First-principles data

## orthorhombic Fe-Co-Ni compound FeCoNi(001) surface [Pnma], 3.7 Å film
DFT-PBEsol results
vacuum work function: 4.17 eV

## Sr5Pb3O8 [Imm2]
r2SCAN+rVV10 results
directionally averaged hole effective mass (harmonic mean): 0.381 m₀

## tetragonal Co₂B (dicobalt boride) [I4/mcm], Al_B center, 1 in 8
r2SCAN+rVV10 results
density of states within about 0.4 eV of the Fermi energy: 0.685 states/eV per atom
spin polarization near EF: -63.02 %
total magnetic moment per cell: 21.49 μB
maximum local spin moment: 1.508 μB

## tetragonal Mg-Hf-Ni compound Mg₃HfNi₄ [P4/mmm], neutral Hᵢ center, 32-atom cell
DFT-HSE06 results
density of states within about 0.4 eV of the Fermi energy: 0.430 states/eV per atom

## tetragonal Zr-Ti-Ga compound Zr₂TiGa₂(100) surface [P4/mbm], 7.0 Å film
DFT-HSE06 results
net magnetization: 0.50 μB/atom

## cubic Nb-Rh-Cu compound NbRhCu₄ [F4̄3m], substitutional vanadium on the niobium site, 1 in 4
DFT-PBEsol results
density of states within about 0.4 eV of the Fermi energy: 0.473 states/eV per atom

## triclinic SSe₃ [P1]
PBEsol+D3 results
remark: doubtful: it includes the strain energy of another functional's geometry
ΔH_mix from the C2221 end members Se and S: 17.04 meV atom⁻¹

## stannite-type CZTSe, Hf_Cu center, 1 in 8
DFT-r2SCAN results
cell parameter a: 5.791 Å
c-axis lattice parameter: 11.53 Å
⟨dNN⟩ (dopant site, 4-fold coordination): 2.536 Å
atomic volume change ΔΩ/Ω0: 4.538 %

## orthorhombic KNa₂P (potassium sodium phosphide) [Pmmn], (010)-oriented surface, 12.8 Å film
r2SCAN+D3(BJ) results
surface energy σ: 0.45 J m-2

## TaSnSe2 [P63/mmc]
DFT-r2SCAN results
cell parameter a: 3.433 Å
c-axis lattice parameter: 18.47 Å
lab value: a = 3.42, c = 18.38 Å (powder X-ray diffraction)

## tetragonal Ba-Zr-Ir compound BaZrIr(100) surface [P4/nmm], 9.3 Å film
vdW-DF3-opt1 results
computed band gap: 0.00 eV

## Zr3Au2Al [Fd-3m]
DFT-PBEsol results
E_f: -0.52 eV atom⁻¹